{"compound": "Hg2Pb2STe3", "space_group": "R3m", "method": "optB88-vdW", "cell volume per atom [Å³ per atom]": 39}
{"compound": "AuBaGe3", "space_group": "I4mm", "method": "WC", "cell volume per atom [Å³ per atom]": 22}
{"compound": "Ag3NbS4", "space_group": "P-43m", "method": "GGA-PBEsol", "cell volume per atom [Å³ per atom]": 26}
{"compound": "LiPtTaZn", "space_group": "F-43m", "method": "r²SCAN", "cell volume per atom [Å³ per atom]": 14}
{"compound": "InAl2GaAsSb3", "space_group": "Pm", "method": "DFT-LDA", "cell volume per atom [Å³ per atom]": 28}
{"compound": "LaAl3", "space_group": "Pm-3m", "method": "HISS", "cell volume per atom [Å³ per atom]": 22}
{"compound": "HfNiPtZn", "space_group": "F-43m", "system": "ε_biax = -1% in the (111) plane", "method": "HSE12+SOC", "cell volume per atom [Å³ per atom]": 15}
{"compound": "Hf2TeSe5", "space_group": "Pm", "method": "HSE06+D3(BJ)", "cell volume per atom [Å³ per atom]": 23}
{"compound": "LiRbSe2Zn", "space_group": "I-4m2", "method": "optB86b-vdW", "cell volume per atom [Å³ per atom]": 24}
{"compound": "L12 AlCu3", "system": "P = 3 GPa", "method": "r²SCAN", "cell volume per atom [Å³ per atom]": 12}
{"compound": "AlHf4N4", "space_group": "I4/m", "system": "P = 16 GPa", "method": "r²SCAN", "cell volume per atom [Å³ per atom]": 11}
{"compound": "Cr3Si-type Mo3Sn", "method": "vdW-DF-cx", "cell volume per atom [Å³ per atom]": 16}
{"compound": "As2Cu2GeSiZr2", "space_group": "P-4m2", "method": "PET-MAD-S 1.6 (machine-learned potential)", "cell volume per atom [Å³ per atom]": 16}
{"compound": "Pb2SSe", "space_group": "I4_1/amd", "system": "P = 3 GPa", "method": "r2SCAN+rVV10", "cell volume per atom [Å³ per atom]": 26}
{"compound": "MoNb3S8", "space_group": "R3m", "system": "ε_biax = +1.5% in the (0001) plane", "method": "rVV10", "cell volume per atom [Å³ per atom]": 20}
{"compound": "CNbOZr", "space_group": "P4/mmm", "method": "WC", "cell volume per atom [Å³ per atom]": 11}
{"compound": "As4In4SZn", "space_group": "R3m", "method": "HSE", "cell volume per atom [Å³ per atom]": 27}
{"compound": "anhydrite (CaO4S)", "system": "+1.6% [100] uniaxial strain", "method": "GGA-PBEsol", "cell volume per atom [Å³ per atom]": 13, "observed": "unstrained CaO4S (Cmcm): volume = 12.73 Å³/atom (diffraction)"}
{"compound": "La2P", "space_group": "I4_1/amd", "method": "GGA-PBEsol", "cell volume per atom [Å³ per atom]": 32}
{"compound": "IrRu", "space_group": "Pmmn", "method": "MACE-MPA-0 (machine-learned potential)", "cell volume per atom [Å³ per atom]": 14}
{"compound": "coesite (O2Si)", "space_group": "C2/c", "system": "ε_biax = -1.2% in the (100) plane", "method": "r²SCAN", "cell volume per atom [Å³ per atom]": 11, "observed": "unstrained O2Si (C2/c): volume = 11.39 Å³/atom (diffraction)"}
{"compound": "CdCsNaTe2", "space_group": "I-4m2", "method": "r2SCAN+D3(BJ)", "cell volume per atom [Å³ per atom]": 36}
{"compound": "Ga2ScYZn2", "space_group": "P-3m1", "method": "PET-OMAD-S (machine-learned potential)", "cell volume per atom [Å³ per atom]": 18}
{"compound": "MoCo", "space_group": "P4/mmm", "system": "+1% biaxial strain in the (001) plane", "method": "BEEF-vdW", "cell volume per atom [Å³ per atom]": 13}
{"compound": "MgN4Sc2Zr", "space_group": "I-42m", "method": "r2SCAN+D3(BJ)-ATM", "cell volume per atom [Å³ per atom]": 14}
{"compound": "AlAs3Ga7N5", "space_group": "P3m1", "system": "ε_biax = -1.5% in the (0001) plane", "method": "GGA-PBEsol", "cell volume per atom [Å³ per atom]": 15}
{"compound": "Cu2SiS3", "space_group": "Cmc21", "method": "HSE", "cell volume per atom [Å³ per atom]": 18}
{"compound": "Co2Si6W", "space_group": "C222", "method": "GGA-PBEsol", "cell volume per atom [Å³ per atom]": 12}
{"compound": "As2Se3", "space_group": "P-3m1", "system": "P = 2 GPa", "method": "vdW-DF2", "cell volume per atom [Å³ per atom]": 26, "observed": "As2Se3 (P21/c) at ambient pressure: volume = 25.93 Å³/atom (diffraction)"}
{"compound": "AgBa2Sb", "space_group": "Fm-3m", "method": "DFT-LDA", "cell volume per atom [Å³ per atom]": 33}
{"compound": "CuS2Cl", "space_group": "C2221", "method": "r2SCAN+D3(BJ)", "cell volume per atom [Å³ per atom]": 22}
{"compound": "AlGa3N2P2", "space_group": "Cm", "system": "+0.75% [010] uniaxial strain", "method": "AM05", "cell volume per atom [Å³ per atom]": 15}